{"formula": "Cs1 F5 Ni2", "sg": "No. 74", "xc": "PBE+U", "net magnetic moment μ [μ_B/atom]": 0.00}
{"formula": "Nb2 S1 Se1 Te2", "sg": "No. 156", "xc": "LAK", "remark": "doubtful: it includes the strain energy of another functional's geometry", "formation energy per atom [eV/atom]": -0.68}
{"formula": "2H delafossite copper(I) aluminate", "xc": "GW (G0W0 from PBEsol)", "theoretical E_g [eV]": 3.00}
{"formula": "Pt1 Sn4", "sg": "No. 68", "xc": "revPBE", "mean atomic volume [A^3/atom]": 25.6, "observed": "volume = 23.39 Å³/atom (diffraction)"}